langbeinite-type K2Zn2Be3F12: theory against experiment

Volume. Calculations give 12.84 Å³/atom with r2SCAN. Experiment gives 12.89 Å³/atom (diffraction).